Q: What does r²SCANh give for CaGaGeH [P3m1]?
A: The V/N is 17 A^3/atom.
In experiments on CaGaGeH (P3m1), the volume is 17.90 Å³/atom (diffraction).

Task: estimate the DFT (r2SCAN) result for ScW3Re2B4 [Pmmm].
Answer: V/N 12 A^3/atom

Task: estimate the DFT (r2SCAN) result for Ti2Mo3As4 [C2/m].
Answer: V/N 17 A^3/atom

Q: What does DFT-PBE give for orthorhombic Zr₃Ta₂Os₂Ir₃ [Immm, #71]?
A: The V/N is 18 A^3/atom.

Q: What does r²SCANh give for orthorhombic LiCaP₇ [Pna2₁, #33]?
A: The V/N is 25 A^3/atom.

Q: What does r²SCAN+rVV10 give for monoclinic As₂O₂Cl₆ [C2/m, #12]?
A: The V/N is 25 A^3/atom.

Task: estimate the r²SCAN+rVV10 result for Rh3Te8 [R-3].
Answer: V/N 24 A^3/atom

Task: estimate the DFT (r2SCAN) result for trigonal Tl₃IrF₆ [P3̄m1, #164].
Answer: V/N 22 A^3/atom

Q: What does DFT (r2SCAN) give for orthorhombic SrNi₄RhSb₃ [Amm2, #38]?
A: The V/N is 18 A^3/atom.

Q: What does DFT (r2SCAN) give for LiCuFe2S4 [Pc]?
A: The V/N is 19 A^3/atom.

Q: What does DFT-PBE give for rhombohedral MnNiRh₃Ga₃ [R3̄m, #166]?
A: The V/N is 14 A^3/atom.

Q: What does r²SCAN+D3 give for orthorhombic Cd(OH)₂·H₂O [Pmn2₁, #31]?
A: The V/N is 9 A^3/atom.

Q: What does DFT-PBE give for orthorhombic Ta₄Fe₅Si₃ [Amm2, #38] (non-spin-polarized)?
A: The V/N is 13 A^3/atom.

Q: What does r²SCAN+U+rVV10 give for Tl2Mn3Cl8 [R-3m]?
A: The V/N is 27 A^3/atom.

Task: estimate the DFT (r2SCAN) result for rhombohedral ScNbS₂ [R3̄m, #166] (non-spin-polarized).
Answer: V/N 17 A^3/atom

Task: estimate the DFT (r2SCAN) result for orthorhombic MnNi₄P [Cmcm, #63].
Answer: V/N 11 A^3/atom

Task: estimate the DFT-PBE result for Ba3Sb [Pm-3m].
Answer: V/N 42 A^3/atom

Task: estimate the r²SCAN+rVV10 result for rhombohedral ordered WSe₁.₅S₀.₅ [R3m, #160].
Answer: V/N 20 A^3/atom

Task: estimate the hybrid DFT (HSE06) result for SiO2 [Imma].
Answer: V/N 18 A^3/atom
In the lab, SiO2 (P3221) shows a volume of 12.55 Å³/atom (diffraction).

Task: estimate the DFT (r2SCAN) result for tetragonal YbCoGa₅ [P4/mmm, #123].
Answer: V/N 17 A^3/atom
As measured, it has a volume of 16.87 Å³/atom (298 K, diffraction).

Q: What does DFT (r2SCAN) give for cubic Cs₂SCl₆ [Fm3̄m, #225] (non-spin-polarized)?
A: The V/N is 30 A^3/atom.

Task: estimate the DFT (r2SCAN) result for orthorhombic CsAlTeSe [Immm, #71].
Answer: V/N 39 A^3/atom

Q: What does DFT (r2SCAN) give for tetragonal ZrMnAl₂ [P4/mmm, #123] (non-spin-polarized)?
A: The V/N is 16 A^3/atom.

Task: estimate the DFT (r2SCAN) result for monoclinic ordered Rb₀.₂Na₀.₂Li₀.₆Br [P2₁, #4].
Answer: V/N 30 A^3/atom